DFT results

LaCu2HgSi [I4mm]; r2SCAN+SOC; average volume per atom: 19.1 A^3/atom
sodium oxide (Na<sub>2</sub>O) [No. 136]; MACE-MPA-0+D3(BJ) (machine-learned potential); average volume per atom: 16.1 A^3/atom [measured: Na2O (Fm-3m): volume 14.25 Å³/atom (diffraction)]
CdSnTeO6 [P312]; SCAN+rVV10; average volume per atom: 12.8 A^3/atom
Ca<sub>2</sub>F<sub>2</sub>Se [No. 139]; DFT (PBEsol); average volume per atom: 17.2 A^3/atom
Pt2NiZn [Cmmm]; r2SCAN meta-GGA; average volume per atom: 13.5 A^3/atom
Hf<sub>4</sub>Mg<sub>3</sub>Zr<sub>2</sub> [No. 2]; rev-vdW-DF2 (remark: doubtful: the cell isn't fully relaxed); average volume per atom: 22.9 A^3/atom
SrPbSSe [R3m]; HSE06 hybrid DFT; average volume per atom: 28.7 A^3/atom
CsNbO<sub>6</sub>Te [No. 149]; r2SCAN+rVV10; average volume per atom: 17.9 A^3/atom
WZ gallium arsenide; r2SCAN meta-GGA; average volume per atom: 22.7 A^3/atom [measured: GaAs (F-43m): volume 22.59 Å³/atom (diffraction)]
GeHfO<sub>8</sub>Zr<sub>2</sub> [No. 35]; r2SCAN meta-GGA; average volume per atom: 11.9 A^3/atom
La3CoSb [Pm-3m]; HISS; average volume per atom: 29.2 A^3/atom
tetraarsenic triselenide (As<sub>4</sub>Se<sub>3</sub>) [No. 166], at p = 4.5 GPa; r2SCAN+D3(BJ); average volume per atom: 20.8 A^3/atom
GaHfMgRh [No. 216]; r2SCAN meta-GGA; average volume per atom: 16.7 A^3/atom
Ga2NP [P3m1]; r2SCAN meta-GGA; average volume per atom: 15.6 A^3/atom
IrNi [No. 166]; DFT-LDA; average volume per atom: 12.2 A^3/atom
CuNiSb<sub>2</sub>Sr<sub>2</sub> [No. 187], -2.4% equibiaxial strain in (0001); HSE06 hybrid DFT; average volume per atom: 25.0 A^3/atom
Cd<sub>4</sub>SSe<sub>3</sub> [No. 47]; DFT (PBEsol); average volume per atom: 21.6 A^3/atom
lead diselenide (PbSe<sub>2</sub>) [No. 58]; WC; average volume per atom: 31.2 A^3/atom
Pb<sub>4</sub>SSnTe<sub>4</sub> [No. 160]; r2SCAN meta-GGA; average volume per atom: 32.6 A^3/atom
molybdenum(VI) oxide (MoO<sub>3</sub>) [No. 113]; SG4; average volume per atom: 14.0 A^3/atom [measured: MoO3 (Pnma): volume 12.69 Å³/atom (diffraction)]
AsCdP<sub>3</sub>Sn<sub>2</sub>Zn [No. 1], +1% equibiaxial strain in (001); MACE-MPA-0 (machine-learned potential); average volume per atom: 25.6 A^3/atom
BaCaGa<sub>4</sub>O<sub>8</sub> [No. 44], at p = 5 GPa; PET-OMAD-S (machine-learned potential); average volume per atom: 13.2 A^3/atom [measured: BaCaGa4O8 (Imm2) at ambient pressure: volume 14.01 Å³/atom (293 K, diffraction)]
Cu6SnTeSe4S4 [Imm2]; DFT (PBEsol); average volume per atom: 20.0 A^3/atom
Bi<sub>4</sub>O<sub>7</sub> [No. 2], +2% equibiaxial strain in (001); DFT (PBEsol); average volume per atom: 15.8 A^3/atom [measured: unstrained Bi4O7 (P-1): volume 15.47 Å³/atom (diffraction)]
HNTi [No. 216]; DFT (PBEsol); average volume per atom: 8.3 A^3/atom
PtS<sub>2</sub>SnTe<sub>2</sub> [No. 156], +2% equibiaxial strain in (0001); r2SCAN+D3(BJ); average volume per atom: 25.2 A^3/atom
CuInS<sub>4</sub>Si [No. 82]; PET-OMAD-S+D3(BJ) (machine-learned potential); average volume per atom: 20.2 A^3/atom
Pb4SnSe2Te3 [R3m]; DFT (PBEsol); average volume per atom: 30.9 A^3/atom
SSe<sub>3</sub>Te<sub>2</sub>Zr<sub>3</sub> [No. 156]; r2SCAN+D3(BJ); average volume per atom: 26.8 A^3/atom
BaAu5Zn [I-4m2]; r2SCAN meta-GGA; average volume per atom: 20.6 A^3/atom
ZrPd2Zn [I4/mmm]; DFT (PBEsol); average volume per atom: 15.7 A^3/atom
GeO<sub>6</sub>SiSr<sub>2</sub> [No. 4]; r2SCAN meta-GGA; average volume per atom: 14.6 A^3/atom